DFT results

## KSr<sub>15</sub>Ir<sub>8</sub>Ta<sub>8</sub>O<sub>48</sub> (space group P1, triclinic), temperature: 1600
PET-MAD, by classical dynamics results
mean CLTE, 300 K to 1600 K (MD, universal potential): 8.5 ppm/°C

## Na<sub>2</sub>Pb<sub>2</sub>(SO<sub>4</sub>)<sub>3</sub> (space group I2<sub>1</sub>3, cubic)
HSE06 results
theoretical E<sub>g</sub> (direct): 6.01 eV

## In<sub>3</sub>AlAs<sub>4</sub> (space group P-43m, cubic)
HSE06+D3 results
theoretical band gap: 1.2 eV

## CuTcO<sub>4</sub> (space group P3<sub>1</sub>21, trigonal), (01-13) surface plane
r2SCAN+U+rVV10 results
remark: perhaps lowered by a distortion
specific surface energy: 0.4 J/m²

## CeThZr<sub>4</sub>N<sub>8</sub> (space group Amm2, orthorhombic)
r2SCAN results
bulk modulus B: 207 GPa

## MnTaO<sub>3</sub> (space group R-3, rhombohedral)
r2SCAN results
bulk modulus B: 168 GPa

## MnZr(BO<sub>3</sub>)<sub>2</sub> (space group R-3, rhombohedral)
r2SCAN+U results
maximum magnetic moment on an individual atom: 4.33 μB
J<sub>s</sub>: 0.00 T
E(lowest non-FM order) − E(FM): -1 meV per magnetic atom

## KAg<sub>2</sub>PS<sub>4</sub> (space group I-42m, tetragonal)
HSE06 results
theoretical band gap: 2.4 eV
lab value: optical gap = 2.92 eV (at an unstated temperature, from a Tauc plot)